Computed values

DFT (PBEsol) run on Mn23Si6 (space group Fm-3m), at 1.5 GPa finished: volume = 11.3 Å³/atom
HSE06 hybrid DFT run on NaCl-type InP, at 1 GPa finished: volume = 20.3 Å³/atom [experimental value: InP (F-43m) at ambient pressure: volume 25.03 Å³/atom (diffraction)]
r2SCAN meta-GGA run on trirutile Ta2VO6, +2% biaxial strain in the (001) plane (remark: not the ground state) finished: volume = 11.9 Å³/atom [experimental value: unstrained Ta2VO6 (P42/mnm): volume 11.05 Å³/atom (diffraction)]
r2SCAN meta-GGA run on anatase-type SnO2 finished: volume = 13.6 Å³/atom [experimental value: SnO2 (P42/mnm): volume 11.91 Å³/atom (diffraction)]